Simulation summary

MACE-MPA-0 (machine-learned potential) gives Li2ScBiS4 (C2/m) a V/N of 20.0 Å3/atom. DFT-LDA gives orthorhombic S8Ti3Zr (C222, orthorhombic) (-1.5% equibiaxial strain in (001)) a DOS near EF (about ±0.4 eV) of 0.269 states/eV per atom. MACE-MPA-0 (machine-learned potential) predicts that orthorhombic In2Nb3Ta3 (Pmm2, orthorhombic) (remark: without LO-TO splitting) has a highest optical phonon frequency at Γ of 96 cm-1. PBE+D3(BJ) predicts that VW2PtS8 (P3m1) (at 1 GPa) has a unit-cell parameter a of 3.176 Å, a cell length c of 23.30 Å, a mass density of 7.101 g/cm^3, an average nearest-neighbor distance ⟨dNN⟩ of 2.390 Å and an average distance from the Pt site to its 6 nearest neighbors of 2.425 Å. Stillinger-Weber (force field) predicts that rhombohedral CdS3SeZn3 (R3m, rhombohedral) (+2% equibiaxial strain in (0001)) has an energy relative to the unstrained structure of 7.378 meV/atom and an average of the two in-plane principal stresses (tension taken as positive) of 2.591 GPa. PET-OMat-S (machine-learned potential) predicts that rhombohedral CNNbTa (R3m, rhombohedral) (+3% equibiaxial strain in (11-20)) has a V/N of 11.7 Å3/atom. DFT (PBEsol) gives Pt2AuAg (P2/m) (+1.8% shear strain between [010] and [001]) a DOS near EF (about ±0.2 eV) of 0.493 states/eV per atom, an energy relative to the unstrained structure of 0.828 meV/atom and a shearing stress (τ) of 0.939 GPa. PET-OMat-S (machine-learned potential) gives Mn2O3 (Cmcm) a V/N of 11.9 Å3/atom. In the lab, Mn2O3 (Ia-3) shows a volume of 10.45 Å³/atom (diffraction). DFT (PBEsol) gives trigonal Co3Cu2 (P-3m1, trigonal) ([0001] axis strained by +3.6%, remaining dimensions unchanged) a net magnetic moment μ of 0.94 μB per atom. DFT (PBE) gives monoclinic GePt2Si (Pm, monoclinic) (P = 2 GPa) a DOS near EF (about ±0.4 eV) of 0.254 states/eV per atom. revPBE predicts that vacancy-ordered double perovskite Cs2SnBr6 (Fm-3m) has a Poisson's ratio (Voigt–Reuss–Hill average) of 0.274, a longitudinal wave velocity of the polycrystalline aggregate of 1.519 km/s, a transverse wave speed cT in a polycrystalline solid of 0.848 km/s and a θD from elastic constants of 78.79 K. DFT-LDA gives K2NiF4-type O4Sr2Zr ([001] axis strained by -2.4%, remaining dimensions unchanged) an energy relative to the unstrained structure of 7.766 meV/atom and a σ_uniaxial (tensile > 0) of -6.856 GPa. DFT (PBE) predicts that rocksalt AsLa (Fm-3m, cubic) (-0.5% equibiaxial strain in (110)) (remark: doubtful) has a DOS near EF (about ±0.2 eV) of 0.092 states/eV per atom. SevenNet-0 (machine-learned potential) predicts that orthorhombic CoGePdSi (Pmn2_1, orthorhombic) (remark: doubtful: it relaxed to a cell whose proportions differ from the given one's by over 8%) has a bulk modulus of 154 GPa. r2SCAN meta-GGA gives cubic GeTa (F-43m, cubic) (remark: doubtful: the cell is unstable against strain in DFT) a stiffness matrix element C11 of 110.9 GPa, a stiffness matrix element C12 of 90.10 GPa and a stiffness matrix element C44 of -7.37 GPa. DFT (PBE) gives Mo3C2P (R32) (+1% biaxial strain in the (0001) plane) a DOS near EF (about ±0.2 eV) of 0.287 states/eV per atom, an energy relative to the unstrained structure of 3.257 meV/atom and an average of the two in-plane principal stresses (tension taken as positive) of 4.931 GPa.